Simulation summary

Crystal & Symmetry & Case & lab value & Theory & Remark & Result \\
\hline
AlCsH6KNa & F-43m, no. 216 & - & - & PET-OMat-S (machine-learned potential) & - & speed of sound (shear waves, polycrystal) 2.579 km s⁻¹; elastic Debye temperature θ_D 345.6 K \\
Hf3S5Se & - & point defect As_S (site 1 of 2) in a sheet, 5% As & - & GGA-PBE & - & work function φ 6.07 eV \\
osmium diselenide (001) surface & Pa-3, no. 205 & 8.9 Å film & - & PW91 & doubtful: it includes the strain energy of another functional's geometry & surface energy per unit area 1.17 J/m^2 \\
AgNi & Pm-3m, no. 221 & - & - & GGA-PBEsol & - & net magnetization 0.09 μB/atom \\
molybdenum monocarbide & P6_3/mmc, no. 194 & - & - & GGA-PBEsol & - & density of electronic states g(E) within roughly 0.2 eV on either side of the Fermi level 0.377 states/eV per atom; mean magnitude of the group velocity on the Fermi surface 3.641 10⁵ m/s \\
AlAsIn2Sb2 (11-20) surface & P3m1, no. 156 & 6.6 Å film & - & GGA-PBE & - & ionisation energy 4.74 eV \\
hexagonal zinc telluride (10-10) surface & P6_3mc, no. 186 & 14.8 Å film & ZnTe (F-43m): electron affinity 3.53 eV & GGA-PBEsol & - & E_vac − E_CBM 3.55 eV \\
H4Li2Pd & I4/mmm, no. 139 & - & - & SCAN & - & directional harmonic mean hole mass ⟨1/m_h*⟩⁻¹ 1.432 m0 \\
Mg6S3SeTe2 & Pmm2 & neutral S-on-Te antisite (site 2 of 2), 24-atom cell & - & HSE06 & - & calculated largest E_g near the Fermi energy 2.575 eV; calculated E_LUMO − E_HOMO 2.575 eV \\
LaNb2O8Y & C2, no. 5 & - & - & GGA-PBEsol & - & cell length a 7.112 angstrom; unit-cell parameter b 11.15 angstrom; c 5.107 angstrom; ρ 5.854 g/cm³; mean distance to the closest neighbouring atom 1.963 angstrom; lattice angle β of the conventional cell 130.6 degrees \\
Cd2MgS3 (100) surface & Pmn2_1, no. 31 & 8.2 Å film & - & r²SCAN & - & mean distance to the closest neighbouring atom 2.441 angstrom; geometric slab thickness excluding atomic radii 6.636 angstrom; smallest interatomic separation 2.365 angstrom \\
ordered Hf0.5Ti0.5O2 (010) surface & Pc, no. 7 & 9.4 Å film & Hf0.5Ti0.5O2 (orthorhombic, Pbcn): optical gap 3.42 eV (nanostructure, nanocrystalline sputtered film, allowed indirect transition, optical transmission) & HSE06 & - & calculated VBM–CBM gap 4.61 eV \\